Simulation summary

With DFT (PBE), we obtain for tetragonal TiSnS4 [No. 82] an orientationally averaged effective hole mass (harmonic average) of 1.065 m0. With MS2, we obtain for tetragonal MgHgS2 [No. 115] (-3% axial strain in the [001] direction) an orientationally averaged effective hole mass (harmonic average) of 0.423 m0, a ΔE vs. the undeformed cell of 1.660 meV per atom and a tension-positive uniaxial stress of -0.657 GPa. Calculations on NaInO2 [R-3m] (-0.5% uniaxial strain along [0001]) with DFT-LDA (remark: doubtful) yield an orientationally averaged effective hole mass (harmonic average) of 1.414 m0. With DFT (PBEsol), we obtain for cubic Ca4TeS3 [No. 221] an orientationally averaged effective hole mass (harmonic average) of 0.385 m0, an arithmetic mean of the Voigt and Reuss shear moduli of 35.60 GPa, a VRH Young's modulus of 87.46 GPa, a highest phonon frequency at q = 0 for the cell used in the calculation of 276.3 1/cm, a mixing energy relative to CaS and CaTe in the Fm-3m structure of 96.36 meV per atom and a Poisson's ratio (Hill) of 0.228. With DFT (PBE), we obtain for rhombohedral ZrSiC2 [No. 160] an orientationally averaged effective hole mass (harmonic average) of 0.822 m0. With DFT-LDA, we obtain for monoclinic ScInSi2O7 [No. 5] an orientationally averaged effective hole mass (harmonic average) of 2.163 m0. Calculations on cubic BaCl2 [No. 225] (at 2 gigapascals) with DFT-LDA yield an orientationally averaged effective hole mass (harmonic average) of 1.001 m0. Calculations on rock-salt SrSe [Fm-3m] with DFT (PBE) yield an orientationally averaged effective hole mass (harmonic average) of 0.431 m0. With DFT (PBEsol), we obtain for InAlN2 [R-3m] (remark: doubtful) an orientationally averaged effective hole mass (harmonic average) of 0.688 m0. Calculations on wurtzite BN with DFT (PBEsol) yield an orientationally averaged effective hole mass (harmonic average) of 0.692 m0, an arithmetic mean of the Voigt and Reuss shear moduli of 388.9 GPa, a VRH Young's modulus of 873.1 GPa, a C11 of 948.7 GPa and a C12 of 139.2 GPa. Experimentally, BN (phase not stated) has a Young's modulus of 33.8 GPa (ceramic, 298 K, perpendicular to grain). Experimentally, BN (zincblende, F-43m) has a shear modulus of 410 GPa (ceramic, resonance ultrasound spectroscopy with micromechanics correction). With DFT (PBE), we obtain for trigonal GaBNP [No. 156] (under biaxial strain of +3% in the (0001) plane, other dimensions fixed) an orientationally averaged effective hole mass (harmonic average) of 0.373 m0. With DFT (PBE), we obtain for antifluorite K2Se [Fm-3m] (remark: doubtful) an orientationally averaged effective hole mass (harmonic average) of 8.723 m0. With r2SCAN meta-GGA, we obtain for hexagonal NaNbS2 [No. 194] (-0.5% axial strain in the [0001] direction) an orientationally averaged effective hole mass (harmonic average) of 0.614 m0. With DFT (PBEsol), we obtain for rocksalt SrS ((001) biaxial strain, ε = +2.4%) an orientationally averaged effective hole mass (harmonic average) of 0.515 m0, an arithmetic mean of the Voigt and Reuss shear moduli of 31.72 GPa, a VRH Young's modulus of 76.83 GPa, a ΔE vs. the undeformed cell of 11.63 meV per atom and an average in-plane normal stress (+ tensile, − compressive) of 2.775 GPa. With rev-vdW-DF2, we obtain for matlockite-type SrFI (using the BaFI cell parameters) (remark: doubtful) an orientationally averaged effective hole mass (harmonic average) of 2.366 m0. Calculations on ScAlN2 [R3m] (+0.5% uniaxial strain along [1-100]) with DFT (PBEsol) (remark: doubtful) yield an orientationally averaged effective hole mass (harmonic average) of 2.175 m0. Calculations on cubic BAs [F-43m] (+2.4% biaxial strain in the (111) plane, other dimensions held) with DFT (PBE) yield an orientationally averaged effective hole mass (harmonic average) of 0.230 m0, a ΔE vs. the undeformed cell of 16.62 meV per atom and an average in-plane normal stress (+ tensile, − compressive) of 7.491 GPa. Calculations on CdCl2-type CdBr2 [R-3m] (+3% uniaxial strain along [11-20]) with r²SCAN+D3(BJ) (remark: doubtful) yield an orientationally averaged effective hole mass (harmonic average) of 1.280 m0. Calculations on rutile SnO2 [No. 136] with DFT (PBEsol) yield an orientationally averaged effective hole mass (harmonic average) of 1.397 m0, an arithmetic mean of the Voigt and Reuss shear moduli of 88.22 GPa, a VRH Young's modulus of 229.6 GPa, a C11 of 230.4 GPa and a C12 of 162.9 GPa. Measurements on it find a shear modulus of 101.7 GPa, a Young's modulus of 230 GPa (typical, dense ceramic), a C11 of 261.7 GPa (single crystal) and a C12 of 177.2 GPa (cassiterite (rutile structure), 298 K). Calculations on tetragonal Ga2AlP2N [No. 119] with r2SCAN meta-GGA yield an orientationally averaged effective hole mass (harmonic average) of 0.298 m0. Calculations on antifluorite Na2Se [Fm-3m] (at 2 GPa) with DFT (PBE) (remark: doubtful) yield an orientationally averaged effective hole mass (harmonic average) of 0.763 m0. Calculations on tetragonal Sc2GaN3 [No. 139] (uniaxially strained by -4.5% along [001], zero transverse strain) with DFT (PBE) yield an orientationally averaged effective hole mass (harmonic average) of 0.366 m0. With DFT (PBE), we obtain for rocksalt BaO an orientationally averaged effective hole mass (harmonic average) of 1.050 m0, an arithmetic mean of the Voigt and Reuss shear moduli of 35.45 GPa, a VRH Young's modulus of 90.93 GPa, a C11 of 116.8 GPa, a C12 of 46.04 GPa and a C44 of 35.49 GPa. Measurements on it find a shear modulus of 36 GPa (cubic, single crystal, 298 K, Hill average from single-crystal moduli), a C11 of 125.7 GPa (single crystal, 293 K, ultrasonic), a C12 of 50 GPa (experimental value quoted from Madelung's handbook) and a C44 of 34 GPa (single crystal, single-crystal ultrasonics). Calculations on B1 BaSe with vdW-DF-C09 yield an orientationally averaged effective hole mass (harmonic average) of 0.446 m0. With DFT-LDA, we obtain for normal spinel MgAl2O4 ((001) biaxial strain, ε = -1.5%) (remark: doubtful) an orientationally averaged effective hole mass (harmonic average) of 2.029 m0. With DFT (PBE), we obtain for tetragonal BeZnS2 [No. 115] (-1.2% axial strain in the [001] direction) an orientationally averaged effective hole mass (harmonic average) of 0.447 m0, a ΔE vs. the undeformed cell of 0.688 meV per atom and a tension-positive uniaxial stress of -0.998 GPa. Calculations on B3 ZnO (at 9 gigapascals) with DFT (PBEsol) yield an orientationally averaged effective hole mass (harmonic average) of 0.382 m0, an arithmetic mean of the Voigt and Reuss shear moduli of 30.40 GPa, a VRH Young's modulus of 86.49 GPa, a C11 of 203.4 GPa and a C12 of 177.3 GPa. In the lab, ZnO (P63mc) at ambient pressure shows a hole mass of 0.59 m_e (overall value) and a Young's modulus of 123.5 GPa (polycrystal, 298 K). In the lab, ZnO (zincite, P63mc) at ambient pressure shows a shear modulus of 44.2 GPa (polycrystal, 298 K, 99% dense, ultrasonic interferometry). Calculations on hexagonal Li3Sb [P63/mmc] with PBE+D3(BJ) yield an orientationally averaged effective hole mass (harmonic average) of 0.428 m0. With r2SCAN meta-GGA, we obtain for wurtzite ZnTe [P63mc] (at 6 GPa) an orientationally averaged effective hole mass (harmonic average) of 0.296 m0. In the lab, ZnTe (F-43m) at ambient pressure shows a hole mass of 0.6 m_e (300 K). With DFT (PBEsol), we obtain for tetragonal Ti2Pt2GeSi [No. 115] an orientationally averaged effective hole mass (harmonic average) of 0.698 m0, an arithmetic mean of the Voigt and Reuss shear moduli of 69.18 GPa, a VRH Young's modulus of 183.3 GPa, a C11 of 280.5 GPa and a C12 of 98.88 GPa. With optB86b-vdW, we obtain for rhombohedral AlGaN2 [No. 166] (remark: doubtful) an orientationally averaged effective hole mass (harmonic average) of 0.885 m0. With DFT (PBE), we obtain for trigonal TiSiC2 [No. 156] an orientationally averaged effective hole mass (harmonic average) of 0.410 m0.